Computed values

formula & symmetry & system & measured & theory & remark & result \\
\hline
MAX-phase CGaMo₂ & - & (0001) in-plane biaxial strain of +1% & - & r²SCAN & - & density of states within about 0.2 eV of the Fermi level 0.545 states/eV per atom; energy relative to the unstrained cell 1.622 meV/atom; mean in-plane stress, positive in tension 2.039 GPa \\
AuCd₂Hf & #216 & - & - & LDA & - & volume 18.4 Å³ per atom \\
S₈TiV₂W & #25 & - & - & rVV10 & - & net moment 0.13 μB per atom \\
CuO & #131 & +1.2% uniaxial strain parallel to [001] & unstrained CuO (C2/c): volume = 10.13 Å³/atom (diffraction) & PET-MAD-S 1.6 (machine-learned potential) & - & volume 10.7 Å³ per atom \\
Co₂Ir₃Ti₃ & #189 & - & - & HSE06 & without LO-TO splitting & top optical phonon 292 cm⁻¹ \\
LaSn2 & Fd-3m & - & - & AM05 & - & density of states within about 0.2 eV of the Fermi level 0.795 states/eV per atom \\
Ge₂HfO₈Sn & #47 & - & - & GGA-PBEsol & - & static permittivity 17.4 \\
Ga3AlP2As2 & Pmm2 & at 1 GPa & - & r2SCAN+D3(BJ) & - & static permittivity 11.4 \\